Computed values

At the CHGNet 0.3.0 (machine-learned potential) level, ordered Hf0.5Ti0.5O2 (No. 123) shows a V/N of 10.2 Å³/atom.

At the r2SCAN meta-GGA level, Cd2PCl (No. 166) shows a V/N of 22.5 Å³/atom.

According to r2SCAN+rVV10, TaMoS3Te (No. 156) has a V/N of 20.6 Å³/atom.

At the DFT (PBEsol) level, rock salt ScN (No. 225) (remark: doubtful) shows a V/N of 11.1 Å³/atom. When it is measured, the volume is 11.46 Å³/atom (diffraction).

According to r2SCAN meta-GGA, Ba2SrTi3O9 (No. 25) (-1% uniaxial strain along [100]) has a V/N of 12.6 Å³/atom.

According to r2SCAN+rVV10, ordered Sn0.5Si0.5C (No. 115) has a V/N of 12.9 Å³/atom.

At the DFT (PBE) level, SrCaTi2O6 (No. 65) shows a V/N of 11.9 Å³/atom.

According to PET-OMat-S (machine-learned potential), CuNiF4 (No. 65) has a V/N of 11.6 Å³/atom.

According to GFN1-xTB (tight binding), PtMoS4 (P-3m1) (remark: doubtful: it relaxed to a cell whose proportions differ from the given one's by over 8%) has a V/N of 17.4 Å³/atom.

At the MACE-MPA-0 (machine-learned potential) level, Sr2RuNbO6 (No. 123) shows a V/N of 13.2 Å³/atom.

At the MACE-MPA-0 (machine-learned potential) level, TiMo (No. 166) shows a V/N of 16.1 Å³/atom.

According to DFT (PBEsol), Ta2CS (No. 166) (-2.4% biaxial strain in the (10-10) plane) has a V/N of 13.1 Å³/atom.